We ran r²SCAN on the (10-10) surface plane of CsICl2 (R-3m) (5.4 Å film) and found that its IP is 6.07 eV.
When the (010) surface plane of ordered Hf0.5Ti0.5O2 (Pc) (14.2 Å film) is calculated with PBEsol, the surface energy is 1.06 J m⁻².
When Hf2CSn MAX phase (P63/mmc) is calculated with rSCAN, the density of states N(E) averaged over approximately EF ± 0.4 eV is 0.336 states/eV per atom.
We ran PBE on a neutral vacant aluminum site (next to 4 As) in Al3As2Sb (I-4m2) (54-atom cell) (remark: doubtful) and found that its total spin magnetic moment of the cell is 0.231 Bohr magnetons and its largest single-site spin moment (m_max) is 0.015 Bohr magnetons.
We ran HSE06@PBE on an atomically thin sheet of Hf3S5Se (R3) (1 layer) and found that its calculated smallest valence-to-conduction band gap at the same k-point is 2.727 eV. In the lab, bulk Hf3S5Se (alloy, P-3m1) shows a band gap of 1.73 eV (300 K, optical absorption edge).
When a neutral vacant hafnium site in HfZrSe2Te2 (P3m1) (24-atom cell) is calculated with r²SCAN+D3(BJ) (remark: doubtful: the cell, or its vacuum, may be too small for this result), the mean outward displacement of first-shell atoms from the defect site is 0.129 Å and the greatest distance moved by any host atom is 0.463 Å.
We ran PBE on an indium substitutional on germanium in ordered Si0.875Ge0.125 (Cm) (1 in 4) and found that its calculated electronic gap between occupied and empty levels is 0.000 eV.
When an atomically thin sheet of WMoS3Se (Cm) (1 layer) is calculated with PBE+D3(BJ), the cleavage energy is 0.55 J m⁻².
When an atomically thin sheet of WMo2S3Se3 (Cm) (1 layer) is calculated with r²SCAN+D3(BJ) (remark: doubtful), the IP is 5.62 eV.
We ran PBEsol on the (110) surface plane of ordered Mg0.5Cd0.5Se (I-42d) (4.2 Å film) and found that its average nearest-neighbor distance ⟨dNN⟩ is 2.522 Å, its distance between the top and bottom atomic planes of the slab is 2.605 Å and its shortest interatomic contact is 2.500 Å.
When the (110) surface plane of AgCuAl2 (P4mm) (8.0 Å film) is calculated with r²SCAN, the electron work function is 4.37 eV.
When the (100) surface of NbP (I41md) (5.0 Å film) is calculated with HSE06, the calculated Eg is 0.00 eV. As measured, bulk NbP (non-centrosymmetric tetragonal, I41md) has a band gap of 0 eV (metallic, no gap).